Computed values

barium titanium tin oxide Ba2TiSnO6 (P4/mmm, No. 123), +2.4% uniaxial strain along [001] by DFT-r2SCAN -> average volume per atom 13.6 Å³ per atom
willemite-II Si3N4 (I-43d), +2% uniaxial strain along [001] by GFN1-xTB (tight binding) -> average volume per atom 10.5 Å³ per atom; vs experiment: unstrained Si3N4 (P63/m): volume 10.40 Å³/atom (295 K, diffraction)
cubic BaTiO3 (Pm-3m), started as Pm-3m by MACE-MPA-0 (machine-learned potential) -> average volume per atom 13.1 Å³ per atom; vs experiment: volume 13.14 Å³/atom (298 K, diffraction)
Zn3SSe2 (Cmc2_1, No. 36), -3% biaxial strain in the (100) plane by Stillinger-Weber (force field) -> average volume per atom 21.2 Å³ per atom
Pt-Cd compound Pt3Cd4 (C2/m, No. 12), -1.5% biaxial strain in the (001) plane by DFT-PBE -> average volume per atom 20.8 Å³ per atom
SiGe5P8 (Pm, No. 6) by DFT-r2SCAN -> average volume per atom 22.7 Å³ per atom
Pb8C5Ge3 (Pm, No. 6), at 10 GPa by MACE-MPA-0 (machine-learned potential) -> average volume per atom 19.3 Å³ per atom
hafnium rhodium germanide HfRhGe (P-62m, No. 189), -1% biaxial strain in the (0001) plane by DFT-r2SCAN -> average volume per atom 16.1 Å³ per atom
MnFeCo6Si8 (R3) by DFT-PBEsol -> average volume per atom 10.7 Å³ per atom
Au4AgPdSn6 (P3m1) by PET-OMat-S (machine-learned potential) -> average volume per atom 23.4 Å³ per atom
tantalum tungsten molybdenum silicide TaWMo2Si8 (Pmmm, No. 47), +0.75% biaxial strain in the (100) plane by DFT-PBEsol -> average volume per atom 13.7 Å³ per atom
titanium germanide Ti5Ge3 (P6_3/mcm, No. 193) by MACE-MPA-0 (machine-learned potential) -> average volume per atom 16.2 Å³ per atom; vs experiment: volume 16.06 Å³/atom (diffraction)